When tetragonal ordered Pt2Ge0.5Si0.5 [P4/mmm] is calculated with MS0, the volume is 15.6 Å3/atom.

When tetragonal Hf2Au3Li [P4mm] is calculated with DFT (LDA), the volume is 17.0 Å3/atom.

When InBNP [R3m] (at 5 GPa) is calculated with HSEsol, the volume is 13.1 Å3/atom.

When monoclinic Ir4Sb3AsTe4 [Cm] is calculated with MACE-MPA-0 (machine-learned potential), the volume is 22.9 Å3/atom.

When trigonal ordered Ge0.5SiSn0.5C [P3m1] is calculated with DFT (r2SCAN), the volume is 15.6 Å3/atom.

When tetragonal ordered Ge0.2Si0.8 [I-4m2] (under an applied pressure of 1.5 GPa) is calculated with DFT (r2SCAN), the volume is 20.3 Å3/atom.

We ran WC on cubic Mg3GeO [Pm-3m] and found that its volume is 15.0 Å3/atom.

When hexagonal Hf4GeC2P [P-6m2] is calculated with DFT (r2SCAN), the volume is 15.5 Å3/atom.

We ran r²SCAN+rVV10 on rhombohedral KIrSe2 [R-3m] and found that its volume is 22.6 Å3/atom.

We ran DFT (r2SCAN) on KMg4Sb3 [R-3m] and found that its volume is 30.5 Å3/atom.

When HfTi2N2 [Immm] (at 2.5 GPa) is calculated with PET-OMat-S (machine-learned potential), the volume is 12.3 Å3/atom.

When monoclinic ordered SrMgAuSi1.5Ge0.5 [C2] is calculated with WC, the volume is 20.6 Å3/atom.

We ran DFT (PBEsol) on AgAuSe [P21/m] and found that its volume is 23.4 Å3/atom.

We ran r²SCAN+D3(BJ)-ATM on trigonal ordered Al0.5Ga0.5SiO3 [P31m] and found that its volume is 11.3 Å3/atom.

We ran DFT (r2SCAN) on GaB3As2PSb [Cm] and found that its volume is 16.4 Å3/atom.

Experimentally, BaAg2Ge2 (I4/mmm) has a volume of 22.42 Å³/atom (diffraction). When tetragonal BaAg2Ge2 [I4/mmm] is calculated with BEEF-vdW, the volume is 24.2 Å3/atom.

We ran hybrid DFT (HSE06) on AgNaCdSiS4 [I-4] and found that its volume is 23.3 Å3/atom.

We ran DFT (r2SCAN) on Ge5C [Imm2] and found that its volume is 18.7 Å3/atom.

We ran DFT (PBEsol) on orthorhombic ordered AlP0.5Sb0.5 [Pmc21] and found that its volume is 24.4 Å3/atom.

When zinc-blende AlP ((110) plane strained biaxially by -1%) is calculated with DFT (r2SCAN), the volume is 20.2 Å3/atom.

When PbCd2ZnSe4 [Pm] (-1.2% biaxial strain in the (001) plane) is calculated with DFT (r2SCAN), the volume is 28.1 Å3/atom.

When tetragonal ordered Hf0.5Ti1.5Ge [I4mm] is calculated with vdW-DF3-opt2, the volume is 16.7 Å3/atom.

Experimentally, NaS (R-3m) has a volume of 26.23 Å³/atom (diffraction). We ran DFT (PBEsol) on monoclinic NaS [C2/m] and found that its volume is 20.9 Å3/atom.

We ran DFT (LDA) on orthorhombic Ti2PdSi2 [Immm] and found that its volume is 14.4 Å3/atom.